Calculated properties

ZnBaSi [I4$_1$md, no. 109] by r2SCAN => magnetic moment 0.00 μB/atom
Cu$_2$MgLa [R$\bar{3}$m, no. 166] by r2SCAN => magnetic moment 0.00 μB/atom
MnNa$_2$OF$_4$ [P4/m, no. 83] by r²SCAN+U => magnetic moment 0.00 μB/atom
tetragonal scheelite bismuth vanadium tetraoxide by r²SCAN+U => magnetic moment 0.00 μB/atom
MnFe$_2$Si [P4/mmm, no. 123] by PBE => magnetic moment 1.47 μB/atom [experiment: MnFe2Si (Fm-3m): saturation moment per atom 0.65 μB (magnetization)]
silver copper selenide (AgCuSe) [P2$_1$2$_1$2$_1$, no. 19] by r2SCAN => magnetic moment 0.00 μB/atom
Ba(OH)F·2H$_2$O [P4/nmm, no. 129] by r²SCAN+rVV10 => magnetic moment 0.00 μB/atom
Fe$_3$RbO$_5$ [P$\bar{1}$, no. 2] by r2SCAN => magnetic moment 0.00 μB/atom
MgTe2O5 [Pbcn] by HSEsol => magnetic moment 0.00 μB/atom
PtV$_3$B$_4$ [Pmmm, no. 47] by PBE => magnetic moment 0.00 μB/atom
NaSiB [P4/nmm, no. 129] by PBE => magnetic moment 0.00 μB/atom
zirconium nitride fluoride (ZrNF) [Pmmn, no. 59] by rev-vdW-DF2 => magnetic moment 0.00 μB/atom
RbAu3Br4 [C2/m] by r²SCAN+rVV10 => magnetic moment 0.00 μB/atom
BeMgLa$_2$O$_5$ [Imma, no. 74] by r2SCAN => magnetic moment 0.00 μB/atom
NiTa$_2$Te$_3$ [C2/m, no. 12] by r²SCAN+rVV10 (remark: the magnetic order is undecided) => magnetic moment 0.00 μB/atom
europous chloride (EuCl$_2$) [P$\bar{6}$2m, no. 189] by r²SCAN+rVV10 => magnetic moment 2.33 μB/atom